DFT results

Crystal, Space group, System, Method, Remark, Result, experiment
monoclinic Pd2SeS3, "P2_1, monoclinic", -, hybrid DFT (HSE06), -, calculated largest energy gap near the Fermi level 1.122 eV; calculated gap between the highest occupied and lowest unoccupied levels 1.122 eV, -
monoclinic K2RuF2Cl4, "C2/m, monoclinic", "H_{i}^{0}, simulation box of 36 atoms", r2SCAN+rVV10, -, calculated largest energy gap near the Fermi level 0.773 eV; calculated gap between the highest occupied and lowest unoccupied levels 0.773 eV, -
monoclinic H2FePO5, "C2/c, monoclinic", -, r2SCAN+rVV10, not the ground state, calculated largest energy gap near the Fermi level 1.177 eV; calculated gap between the highest occupied and lowest unoccupied levels 1.177 eV, -
Ba2BiTaO6, R-3, "W substituting for Ba, 1 in 6", hybrid DFT (HSE06), -, calculated largest energy gap near the Fermi level 1.724 eV; calculated gap between the highest occupied and lowest unoccupied levels 1.724 eV; total spin magnetic moment of the cell 2 μ_B, "Ba2BiTaO6 (R-3): band gap 3.2 eV (film, 40 nm, optical absorption)"
Sn7Ge6Si3, Pm, -, PBE0-1/3, doubtful: the cell isn't fully relaxed, calculated largest energy gap near the Fermi level 0.790 eV; calculated gap between the highest occupied and lowest unoccupied levels 0.790 eV, -
tetragonal Hf2TiZrO8, "I-4, tetragonal", "Hf_{Zr}^{0}, simulation box of 48 atoms", DFT (r2SCAN), -, calculated largest energy gap near the Fermi level 3.887 eV; calculated gap between the highest occupied and lowest unoccupied levels 3.887 eV, -
RbNa2TaSe4, I-42m, "As substituting for Se, 1 in 16", hybrid DFT (HSE06), -, calculated largest energy gap near the Fermi level 1.464 eV; calculated gap between the highest occupied and lowest unoccupied levels 0.953 eV; total spin magnetic moment of the cell 1 μ_B; maximum local spin moment 0.323 μ_B, -
wurtzite InAs, -, "Se_{In}, 1/18 substitution", hybrid DFT (HSE06), "doubtful: the moment doesn't fit the electron count, so bands are partly filled on this k-mesh", calculated largest energy gap near the Fermi level 0.382 eV; calculated gap between the highest occupied and lowest unoccupied levels 0.000 eV; total spin magnetic moment of the cell 0.750 μ_B; maximum local spin moment 0.210 μ_B, "InAs (wurtzite, P63mc): band gap 0.44 eV (nanostructure, 300 K, polarized photocurrent spectroscopy)"
tetragonal Ge9Si, "I-4, tetragonal", -, HISS, "doubtful: the step to a band edge, which was taken from another method's bands, may not hold here", calculated largest energy gap near the Fermi level 1.357 eV; calculated gap between the highest occupied and lowest unoccupied levels 1.357 eV, -
HfGeSiN4, I212121, "Sb substituting for Si, 1 in 4", hybrid DFT (HSE06), -, calculated largest energy gap near the Fermi level 1.877 eV; calculated gap between the highest occupied and lowest unoccupied levels 0.000 eV, -
beta-TeO3, -, "Ge_{Te}, 1/8 substitution", DFT (r2SCAN), -, calculated largest energy gap near the Fermi level 1.687 eV; calculated gap between the highest occupied and lowest unoccupied levels 0.072 eV, "undoped TeO3 (VF3-type rhombohedral (phase I, beta-TeO3), R-3c): band gap 3.25 eV (powder)"
rock-salt ZnO, "Fm-3m, cubic", -, mBEEF, -, calculated largest energy gap near the Fermi level 1.597 eV; calculated gap between the highest occupied and lowest unoccupied levels 1.597 eV, ZnO (P63mc): band gap 3.4 eV (298 K)
monoclinic Cd5S3Se2, "C2, monoclinic", "S_{i}^{0}, simulation box of 30 atoms", evGW@r2SCAN, -, calculated largest energy gap near the Fermi level 1.581 eV; calculated gap between the highest occupied and lowest unoccupied levels 1.581 eV, -
BeCd3S2Te2, R3m, "neutral Cd-on-S antisite (next to 1 Be), 32-atom cell", hybrid DFT (HSE06), -, calculated largest energy gap near the Fermi level 0.405 eV; calculated gap between the highest occupied and lowest unoccupied levels 0.000 eV, -
orthorhombic YSc2In3N6, "Pmm2, orthorhombic", "Cd_{In} (site 1 of 3), 1/6 substitution", r2SCAN+SOC, -, calculated largest energy gap near the Fermi level 1.525 eV; calculated gap between the highest occupied and lowest unoccupied levels 0.000 eV, -
orthorhombic Ga5AlN6, "Pmm2, orthorhombic", -, hybrid DFT (HSE06), -, calculated largest energy gap near the Fermi level 3.316 eV; calculated gap between the highest occupied and lowest unoccupied levels 3.316 eV, -
monoclinic TiSi3O8, "P2/m, monoclinic", "N_{O} (site 4 of 4), 6.25% N substitution", DFT (r2SCAN), -, calculated largest energy gap near the Fermi level 1.449 eV; calculated gap between the highest occupied and lowest unoccupied levels 1.449 eV, -
Ba2CdH6, I4/mmm, -, r2SCAN+rVV10, -, calculated largest energy gap near the Fermi level 1.683 eV; calculated gap between the highest occupied and lowest unoccupied levels 1.683 eV, -
tetragonal Mg2CdZnS4, "I-42m, tetragonal", "Cu_{Cd}, 1/4 substitution", hybrid DFT (HSE06), -, calculated largest energy gap near the Fermi level 1.987 eV; calculated gap between the highest occupied and lowest unoccupied levels 1.365 eV; total spin magnetic moment of the cell 1 μ_B; maximum local spin moment 0.573 μ_B, -
rhombohedral CaLa2SnO6, "R-3, rhombohedral", "Nb_{Sn}, 1/4 substitution", BEEF-vdW, -, calculated largest energy gap near the Fermi level 2.990 eV; calculated gap between the highest occupied and lowest unoccupied levels 0.657 eV, -
monoclinic CdZn7S8, "Pm, monoclinic", "As_{S} (site 6 of 8), 1/16 substitution", DFT-PBEsol, -, calculated largest energy gap near the Fermi level 1.115 eV; calculated gap between the highest occupied and lowest unoccupied levels 0.000 eV, -
SnGe5SSe5, Pm, -, r2SCAN0, -, calculated largest energy gap near the Fermi level 1.079 eV; calculated gap between the highest occupied and lowest unoccupied levels 1.079 eV, -
monoclinic Sr3Ga2As4, "C2/c, monoclinic", "Ga_{i}^{0}, simulation box of 36 atoms", DFT-PBEsol, -, calculated largest energy gap near the Fermi level 0.507 eV; calculated gap between the highest occupied and lowest unoccupied levels 0.000 eV, -
hexagonal delafossite YCuO2, -, "Si_{Cu}, 25% Si substitution", EV93, -, calculated largest energy gap near the Fermi level 0.452 eV; calculated gap between the highest occupied and lowest unoccupied levels 0.000 eV, undoped YCuO2 (phase not stated): optical gap 3.5 eV